Simulation summary

formula & symmetry & system & functional & remark & result & observed \\
\hline
LiGaSe$_{2}$ & Pna2$_{1}$, #33 & Sb on the Se site (Sb$_\text{Se}$) (site 1 of 2), site fraction 1/16 & HSE06@PBE & - & calculated HOMO-LUMO energy gap ΔE$_{HL}$ 1.284 eV; net spin magnetization integrated over the cell 1 μ_B; largest single-site spin moment (m$_{max}$) 0.275 μ_B & - \\
rhombohedral InSe & - & ultrathin sheet, 1-layer & HSE06@PBE & - & EA 4.13 eV & InSe (layered, R3m): electron affinity 4.45 eV (few layers) \\
ordered In$_{0.5}$Ga$_{0.5}$Se & R3m, #160 & ultrathin sheet, 4 layers thick & LDA & doubtful & EA 4.48 eV & - \\
rocksalt RbI & - & Se on the I site (Se$_\text{I}$), site fraction 1/16 & GGA-PBE & - & net spin magnetization integrated over the cell 1 μ_B & - \\